Formula & Space group & System & Theory & Mean atomic volume [Å3/atom] & expt. \\
\hline
InCaGe & P63/mmc & - & r2SCAN meta-GGA & 24.0 & - \\
Fe2BiSbO8 & Immm & +0.8% uniaxial strain along [100] & DFT (PBEsol) & 11.2 & - \\
Mg2PdIn & P4/mmm & - & PET-OMat-S (machine-learned potential) & 18.9 & - \\
HgCdMgS3 & P3m1 & - & DFT (PBEsol) & 24.3 & - \\
In3Al2PSb4 & R3m & - & PET-OMat-S (machine-learned potential) & 31.8 & - \\
lithium monouranate & I4/mmm & - & HSE06 hybrid DFT & 13.8 & Li2UO4 (Pnma): volume 11.73 Å³/atom (diffraction) \\
BiInO4 & P2/c & - & SOGGA11 & 13.7 & - \\
AlGaTe3 & Cmc21 & - & HSE06+D3(BJ) & 27.4 & - \\
Rh2ZnAl & P4/mmm & - & DFT (PBEsol) & 13.1 & - \\
LuNa3BrCl5 & P1 & - & HISS & 27.0 & - \\
ordered Mg0.5Cd0.5SiP2 & I-4 & +2.4% biaxial strain in the (001) plane & DFT (PBEsol) & 21.1 & - \\
Sn2SSe2Te & P3m1 & - & r2SCAN+D3(BJ) & 26.7 & - \\